{"compound": "ZnO", "space_group": "P42/mnm", "system": "at 6 GPa", "method": "DFT (PBEsol)", "remark": "without LO-TO splitting", "top optical phonon [cm-1]": 598, "lab value": "ZnO (P63mc) at ambient pressure: highest zone-centre phonon = 551.7 cm⁻¹ (single crystal, 10 K, inelastic neutron scattering)"}
{"compound": "GeS2", "space_group": "P42/nmc, tetragonal", "system": "biaxial ε_∥ = -1.5%, (001) plane", "method": "HSE06@PBE", "calculated band gap [eV]": 2.3, "lab value": "unstrained GeS2 (amorphous): optical gap = 3.2 eV (298 K, approximate)"}
{"compound": "FeSi", "space_group": "P213, cubic", "system": "using the RuSi cell parameters", "method": "PET-OMat-S (machine-learned potential)", "bulk modulus [GPa]": 55, "lab value": "unstrained FeSi (B20, P213): bulk modulus = 184.7 GPa (powder, 300 K, X-ray diffraction in diamond anvil cell)"}
{"compound": "Ni2SbBr", "space_group": "P-6m2, hexagonal", "method": "DFT (PBE)", "volume [Å³/atom]": 18}